Simulation summary

alpha-cristobalite GeO2 in P4_12_12, -1% (100) biaxial strain by r²SCAN → atomic volume 14 A^3/atom [measured: unstrained GeO2 (P42/mnm): volume = 9.26 Å³/atom (diffraction)]